According to DFT-r2SCAN, the (011̄2) surface of Ni₄O₇ in P3m1 (remark: may be polar) has a surface energy per unit area of 0.73 J/m^2.
According to DFT-r2SCAN, NiScBC in P4/nmm has an E_form of -0.63 eV per atom.
According to DFT-r2SCAN, the (010) surface of TaLi₄N₃ in Ibca (remark: may be polar) has a surface energy per unit area of 1.63 J/m^2.
According to DFT-r2SCAN, rocksalt RbF has a mean atomic volume of 22.4 Å³ per atom. Experimentally, it has a volume of 22.43 Å³/atom (diffraction).
According to DFT-r2SCAN, the point defect Vac_Cu× in SnHgCu₂Se₃S in Cm has a change in net magnetic moment per vacancy of 0.00 μB.
At the DFT-r2SCAN level, WTiAs₄ in C2/m shows a density ρ of 8.52 g/cm³, a formation energy ΔE_cp relative to the most competing phases of -40 meV atom⁻¹, an atomisation energy per atom of 4.45 eV per atom and a density of states at the Fermi level of 0.04 per eV per atom.
At the DFT-r2SCAN level, TiAs₂O₇ in P2₁/c shows a density ρ of 3.75 g/cm³, a formation energy ΔE_cp relative to the most competing phases of -52 meV atom⁻¹ and an atomisation energy per atom of 4.93 eV per atom.
According to DD-r2SCANH with spin-orbit coupling, Be₄CdTe₅ in I4̄m2 has a calculated VBM–CBM gap of 2.55 eV.
At the r2SCAN+rVV10 level, the (210) surface of BaHgSe2 in Pca21 shows a surface energy per unit area of 0.53 J/m^2.
According to DFT-r2SCAN, LaHf2N3 in P63/mmc has an incompressibility of 197 GPa.
According to DFT-r2SCAN, FeSb₂ in I4/mcm has a maximum atomic magnetic moment μ_max of 2.84 μB, a saturation magnetisation μ_0M_s of 0.50 T, an absolute value of the spin polarization at E_F of 26 % and a magnetic energy difference ΔE = E_other − E_FM (lowest-energy other order) of 81 meV per magnetic atom.
According to r2SCAN+rVV10, Ti₄Hf₂AlBiO₁₆ in P2/c has a total magnetic moment per atom of 0.00 Bohr magnetons per atom.
According to DFT-r2SCAN, the (101) surface of MnGaO3 in P-1 has a surface energy per unit area of 1.21 J/m^2.
According to MS2, Be₂CuPt in Fm3̄m has a mean atomic volume of 10.4 Å³ per atom.
At the r2SCAN with spin-orbit coupling level, ReW₇CuSr₂₃O₄₈ in P1 shows a CBM k-linear spin-splitting strength (r2SCAN+SOC) of 0.03 eV Å, a Rashba character of the spin texture around the conduction band minimum in r²SCAN of 0.00 % and a valence-band-edge valley splitting calculated with r²SCAN of 0.000 meV.
At the r2SCAN+rVV10 level, Ta₃Bi₂Cs₃O₁₂ in C2/m shows an E_form of -2.45 eV per atom.
According to DFT-r2SCAN, AlInCs₂F₆ in Fm3̄m has an incompressibility of 42 GPa.
At the r2SCAN+rVV10 level, AlNaO₂ in Pnma shows an E_form of -2.80 eV per atom. In experiments on AlNaO2 (Pna21), the formation enthalpy is -1130 kJ/mol (298 K, thermochemical tables).
At the DFT-r2SCAN level, SnIn₂Au₂ in P6₃/mmc shows an incompressibility of 76 GPa.
According to DFT-r2SCAN, Co8IrPt23 in P4/mmm has a density ρ of 18.70 g/cm³, a formation energy ΔE_cp relative to the most competing phases of 38 meV atom⁻¹, an atomisation energy per atom of 5.58 eV per atom and a density of states at the Fermi level of 0.82 per eV per atom.
At the HSE06+D3 level, ZnAlAsS in R3m shows a total magnetic moment per atom of 0.00 Bohr magnetons per atom.
At the DFT-HSE06 level, GaAs shows a total magnetic moment per atom of 0.00 Bohr magnetons per atom.
At the DFT-HSE06 level, Al₂SiSe in R32 shows a total magnetic moment per atom of 0.00 Bohr magnetons per atom.
At the r2SCAN+U level, Ni(NO3)2 in I41/a shows a mean atomic volume of 13.7 Å³ per atom. In the lab, Ni(NO3)2 (Pa-3) shows a volume of 10.85 Å³/atom (diffraction).